Simulation summary

crystal, symmetry, experiment, theory, remark, result
Fe3Cr2Sb(PO4)6, P1, -, r2SCAN+U shifted to the HSE06 gap, -, "theoretical excess of the optical onset over the energy gap 0.00 eV; photon energy at which the direct absorption coefficient reaches 10 μm⁻¹ 4.47 eV; linear absorption coefficient (direct transitions, 589 nm) 1.7 per μm; ideal solar cell efficiency η (thickness L = 0.5 μm, direct absorption) 21.9 %"
ScIrSi2, Pnma, -, r2SCAN, -, Ir–Si nearest-neighbor distance 2.42 Å; Sc–Si nearest-neighbor distance 2.75 Å
C6H4Cl4GaNSTe, P-1, -, r2SCAN+rVV10, -, average Bader charge of N -1.30 e; average Bader charge of H 0.10 e; average Bader charge of Ga 1.65 e; average Bader charge of C 0.06 e; average Bader charge of Te 1.36 e; average Bader charge of S 0.02 e
orthorhombic HoMnO3, -, "HoMnO3 (P63cm): optical gap 1.35 eV (powder, absorption edge)", HSE06, 4f levels left out, theoretical Eg (direct) 1.93 eV
Ca3Au4Al7, C2/m, -, r2SCAN, -, reflectivity (450 nm) 62 %; reflectivity (550 nm) 66 %; reflectivity (633 nm) 66 %; reflectivity (650 nm) 66 %
Ba3Zn2Sb2As2, C2/m, -, r2SCAN+rVV10, -, E_form -1.0 eV per atom
SrAuGa2Al, Imm2, -, r2SCAN, -, elastic stiffness constant C11 123 GPa; elastic stiffness constant C12 24.6 GPa; elastic stiffness constant C13 58.2 GPa; elastic stiffness constant C22 123 GPa; elastic stiffness constant C23 58.8 GPa; elastic stiffness constant C33 121 GPa
MgHfPt6, P4/mmm, -, r2SCAN, -, electronic DOS at the Fermi energy 0.67 per eV per atom